We ran HSE on TiBa₃O₅ (space group I4/mcm) (at 16 GPa) and found that its calculated band gap is 3.87 eV. We ran revTPSS on Pb2ZrTiO6 (space group Amm2) and found that its calculated smallest direct gap is 2.259 eV. When cesium hexafluorosilicate (space group Fm3̄m) (at 5 GPa) is calculated with HSE06@PBE, the calculated band gap is 10.22 eV. We ran GGA-PBE on Cd₅Pd₅Sr₂ (space group P6̄m2) (-1.2% biaxial strain in the (0001) plane) and found that its volume is 21.7 Å³/atom. When MnAgSrF₆ (space group C2/c) is calculated with PBE+U, the largest spin moment on one atom is 3.850 μB. When PbCaF₄ (space group P4/mmm) is calculated with rSCAN, the electron effective mass is 0.87 m_e. We ran GGA-PBEsol on Ta₂ZrC₃ (space group C2/m) (+2.25% biaxial strain in the (001) plane) and found that its calculated band gap is 0.00 eV. When an ultrathin sheet of InSbSeTe₂ is calculated with GGA-PBEsol, the mean in-plane Young's modulus of the sheet is 42.94 N/m. When Ge₂BiSb₃Te₈ (space group Cm) (-1.6% uniaxial strain along [100]) is calculated with GGA-PBEsol, the energy relative to the unstrained cell is 1.218 meV/atom and the uniaxial stress, positive in tension is -0.773 GPa. We ran GGA-PBEsol on TaNbAl6 (space group Cmmm) (-1.5% biaxial strain in the (010) plane) and found that its volume is 15.2 Å³/atom. In the lab, NaBH4 (Fm-3m) shows a refractive index of 1.547 (at 589 nm). When NaBH4 (space group P42/nmc) (started as P42/nmc) is calculated with GGA-PBEsol, the lowest optical phonon at the zone centre (negative if imaginary) is 106.0 cm⁻¹, the mean electronic relative permittivity is 2.664, the long-wavelength refractive index (mean over directions) is 1.632 and the birefringence (extraordinary less ordinary index) is -0.025. Measurements on NbRu (P4/mmm) find a volume of 15.21 Å³/atom (diffraction). We ran GGA-PBE on NbRu (space group P4/mmm) and found that its volume is 15.9 Å³/atom. When Zn₄CuMgO₆ (space group P3m1) (+3% biaxial strain in the (0001) plane) is calculated with GGA-PBE, the magnetic moment is 0.05 μB/atom. Experiment gives MgTe (P63mc) a volume of 33.00 Å³/atom (diffraction). When wurtzite magnesium telluride is calculated with SevenNet-l3i5 (machine-learned potential), the volume is 34.5 Å³/atom. When InSbSe₃ (space group C2/m) is calculated with PBEsol+D3(BJ), the density of states within about 0.2 eV of the Fermi level is 0.198 states/eV per atom. We ran GGA-PBEsol on Ni₂PtFe₉ (space group P4/mmm) (at 15 GPa) and found that its change in volume is -6.417 %. We ran MACE-MPA-0 (machine-learned potential) on BaMgBiCl (space group P4/nmm) and found that its formation energy is -1.16 eV/atom. When Pb2TiSnO6 (space group I4mm) is calculated with GGA-PBE, the hole mass (harmonic mean over directions) is 0.634 m_e. When NbTiLaKO₆ (space group F4̄3m) (on the lattice of KLaZrNbO6) is calculated with vdW-DF-C09, the calculated band gap is 0.00 eV. When ordered LaSe₀.₇₅S₀.₂₅ (space group Pm3̄m) is calculated with r²SCAN (remark: without LO-TO splitting), the highest zone-center phonon is 211 cm-1. In experiments on MgSiO3 (enstatite, Pbca), the formation enthalpy is -1549 kJ/mol (298 K). When MgSiO3 (space group R3c) is calculated with MACE-MPA-0 (machine-learned potential), the formation energy is -2.73 eV/atom. When manganese(II) chloride (space group P3̄m1) (on the lattice of TiCl2) is calculated with rVV10, the magnetic moment is 1.67 μB/atom. When PbTiBa₂O₆ (space group Amm2) is calculated with PW91, the calculated band gap is 0.62 eV. In experiments on ZrO2 (tetragonal, P42/nmc), the smallest direct gap is 5.87 eV (film, nanostructure, 5 nm layers in Al2O3 nanolaminate, Al2O3 absorption subtracted, optical transmission and reflection). We ran rev-vdW-DF2 on ZrO2 (space group P42/nmc) (-0.5% biaxial strain in the (001) plane) (remark: doubtful: the cell isn't fully relaxed) and found that its calculated smallest direct gap is 4.142 eV.